Band gap: theory against experiment

Ni2P (P-62m): experiment: 0 eV (metallic, no gap) | calculated: PBEsol+DMFT 0.00 eV; r²SCAN 0.00 eV; GGA-PBE 0.00 eV
alpha-In2Se3 (R3m): experiment: 1.25 eV (alpha (3R), rhombohedral layered, 300 K, scanning tunnelling spectroscopy); 1.42 eV (alpha, 3R rhombohedral, single crystal, UV-vis absorption) | calculated: r2SCAN+rVV10 1.06 eV
BaFe2P2O8 (R-3): experiment: 1.5 eV (optical gap, optical spectroscopy) | calculated: r²SCAN 0.00 eV; GGA-PBEsol 0.00 eV; LDA 0.00 eV
RbBe2(BO3)F2 (R32): experiment: 7.75 eV (optical gap, UV absorption edge) | calculated: r²SCAN 6.76 eV; LDA 5.59 eV; HSE 7.94 eV
LaRuSi3 (I4mm): experiment: 0 eV (a metal, no gap) | calculated: r²SCAN 0.00 eV; HSE 0.00 eV; LDA 0.00 eV
anti-CdCl2-type Y2C: experiment: 0 eV (metallic, no gap) | calculated: PBE0 0.53 eV; HSE 0.00 eV; GGA-PBE 0.00 eV
Ba2In2O5 (Ima2): experiment: 2.94 eV (optical gap, at an unstated temperature, by diffuse reflectance spectroscopy, on a polycrystal) | calculated: HSE 2.19 eV; r²SCAN 1.40 eV; LDA 0.84 eV
UMn2Ge2 (I4/mmm): experiment: 0 eV (a metal, no gap) | calculated: r²SCAN 0.00 eV; GGA-PBEsol 0.00 eV; HSE 0.00 eV
TlS (I4/mcm): experiment: 0.9 eV; 0.96 eV (single crystal, thermal gap from intrinsic conductivity normal to the cleavage plane); 0.94 eV (thermal gap from electrical transport) | calculated: GGA-PBE 0.70 eV
Heusler Ni2ZrAl: experiment: 0 eV (Heusler, a metal, no gap) | calculated: LDA 0.00 eV; HSE 0.00 eV; GGA-PBE 0.00 eV
Bi4Si3O12 (I-43d): experiment: 4.35 eV (optical gap, single crystal, transmission cut-off wavelength) | calculated: LDA 3.90 eV; GW (G₀W₀@r2SCAN) 6.15 eV; PBE0 6.11 eV
monoclinic HfO2 (P21/c): experiment: 5.8 eV (monoclinic); 5.7 eV (monoclinic); 6.0 eV (monoclinic, approximate); 5.31 eV (monoclinic, powder, 300 K, diffuse reflectance) | calculated: GW (G₀W₀@r2SCAN) 5.83 eV; PBE0 6.45 eV; GGA-PBE 4.06 eV
UCu4Au (F-43m): experiment: 0 eV (AuBe5 type, a metal, no gap) | calculated: GGA-PBEsol 0.00 eV; LDA 0.00 eV; r²SCAN 0.00 eV
CaMg2N2 (P-3m1): experiment: 3.2 eV (trigonal P-3m1, powder, 300 K, diffuse reflectance); 3.25 eV (powder, optical reflectance) | calculated: LDA 2.19 eV; GGA-PBEsol 2.13 eV; r²SCAN 2.77 eV
Ce3Al (P63/mmc): experiment: 0 eV (α, Ni3Sn type, a metal, no gap) | calculated: r²SCAN 0.00 eV; GGA-PBEsol 0.00 eV; GGA-PBE 0.00 eV
Ba2GaSe4 (P21/c): experiment: 1.63 eV (UV/vis/NIR diffuse reflectance) | calculated: GGA-PBE 1.09 eV; LDA 0.91 eV; PBE0 2.73 eV